Calculated properties

Task: estimate the SG4 result for tetragonal LaO<sub>4</sub>Sb [I4<sub>1</sub>/a, #88].
Answer: elastic constant C44 28.97 GPa

Q: What does DFT-PBEsol give for CsCaI3 [Cmcm]?
A: The static permittivity is 7.

Q: What does hybrid DFT (HSE06) give for rhombohedral Ni<sub>2</sub>O<sub>6</sub>SbSc [R3, #146] (under biaxial strain of -1.5% in the (11-20) plane) (remark: not the ground state)?
A: The largest spin moment on one atom is 1.738 μB, the energy relative to the unstrained cell is 5.030 meV/atom and the mean in-plane stress, positive in tension is -5.042 GPa.
In experiments on Ni2O6SbSc (R3), the ordered moment is 1.87 μB (for Ni, in a helical model with equal moments, at 1.7 K, by neutron diffraction, on a powder).

Q: What does DFT-PBEsol give for tetragonal B<sub>2</sub>GaInN<sub>4</sub> [I-42m, #121] (under 3 GPa)?
A: The lowest optical phonon at the zone centre (negative if imaginary) is 207.4 cm⁻¹, the mean lattice thermal conductivity at 300 K is 43.22 W/(m K), the lattice thermal conductivity across the c axis at 300 K is 43.04 W/(m K), the lattice thermal conductivity along the c axis at 300 K is 43.58 W/(m K) and the mean lattice thermal conductivity at 300 K with a single isotope of each element is 44.12 W/(m K).